At the r2SCAN level, SrMgSnO4 in Pmc2_1 shows a formation energy from the elements of -2.56 eV atom⁻¹. At the r²SCANh level, Ge9Si in I-4 shows a formation energy from the elements of 0.00 eV atom⁻¹. According to r2SCAN, Sc3MgAl12 in Im-3m has a formation energy from the elements of -0.34 eV atom⁻¹. According to r2SCAN, Sc3B4O in P-6m2 has a formation energy from the elements of -1.45 eV atom⁻¹. According to r2SCAN, TiNi11Be8 in P4/mmm has a formation energy from the elements of -0.46 eV atom⁻¹. According to r2SCAN, RaNbO3 in P6_3/mmc has a formation energy from the elements of -2.41 eV atom⁻¹. According to r2SCAN, MoO3 in Pc has a formation energy from the elements of -2.06 eV atom⁻¹. In the lab, MoO3 (Pnma) shows a formation enthalpy of -744.6 kJ/mol (298 K). According to PBE0, yttrium hafnate pyrochlore has a formation energy from the elements of -3.69 eV atom⁻¹. According to r2SCAN, Ag2ZnGeS4 in P-42m has a formation energy from the elements of -0.45 eV atom⁻¹. Experimentally, Ag2ZnGeS4 (phase not stated) has a formation enthalpy of -449.2 kJ/mol (298 K). According to r2SCAN, Fe2Pd in Fd-3m has a formation energy from the elements of -0.01 eV atom⁻¹. According to rev-vdW-DF2, 2H-molybdenum(IV) selenide has a formation energy from the elements of -0.67 eV atom⁻¹. In the lab, MoSe2 (P63/mmc) shows a formation enthalpy of -234.2 kJ/mol (powder, 298.15 K, fluorine-combustion calorimetry). According to r²SCAN+rVV10, Pt4Ge3Sb2Te3 in P-1 has a formation energy from the elements of -0.49 eV atom⁻¹. At the r2SCAN level, indium trifluoride in Pnma shows a formation energy from the elements of -2.78 eV atom⁻¹. In experiments on InF3 (R-3c), the formation enthalpy is -1189.9 kJ/mol (298 K). At the r2SCAN level, Nb2VB6 in R-3m shows a formation energy from the elements of -0.74 eV atom⁻¹. According to r2SCAN, Ta2Fe4GaAl in P4/mmm has a formation energy from the elements of -0.22 eV atom⁻¹. At the r²SCAN+U level, Tl2NiMnO6 in R3 shows a formation energy from the elements of -1.19 eV atom⁻¹. At the PBEsol level, Ta4O in P2/c shows a formation energy from the elements of -0.77 eV atom⁻¹. At the r2SCAN level, Rb2Ba3Ta2W2O15 in P-3m1 shows a formation energy from the elements of -2.92 eV atom⁻¹. According to r²SCAN+rVV10, Th4As5S3 in P4mm has a formation energy from the elements of -1.67 eV atom⁻¹. At the r2SCAN level, Ac2ScAlO6 in C2/m shows a formation energy from the elements of -3.71 eV atom⁻¹. According to r2SCAN, Cs2HfO3 in Cmce has a formation energy from the elements of -2.62 eV atom⁻¹. At the PBEsol level, Li4Rh in I4/m shows a formation energy from the elements of -0.01 eV atom⁻¹. At the r2SCAN level, NaC6 in Pmmm shows a formation energy from the elements of 0.03 eV atom⁻¹. According to r2SCAN, W4Ni4BeB3 in Pm has a formation energy from the elements of -0.33 eV atom⁻¹. According to r2SCAN, Dy2Ir3Al in R-3m has a formation energy from the elements of -1.02 eV atom⁻¹. At the r2SCAN level, CsSbO3 in R-3 shows a formation energy from the elements of -1.70 eV atom⁻¹. According to r2SCAN, Lu2CrTh3O12 in Cm has a formation energy from the elements of -3.46 eV atom⁻¹. At the revTPSS level, La3NiIr2P3 in I4_1md shows a formation energy from the elements of -1.14 eV atom⁻¹. According to r2SCAN, ScMgRuSb in F-43m has a formation energy from the elements of -0.39 eV atom⁻¹. According to r²SCAN+rVV10, GeSiC2 in P-4m2 has a formation energy from the elements of 0.01 eV atom⁻¹. At the r2SCAN level, Ag4Mn3O8 in P4_132 shows a formation energy from the elements of -1.24 eV atom⁻¹. According to r2SCAN, TlCuTiS3 in Cmcm has a formation energy from the elements of -0.99 eV atom⁻¹.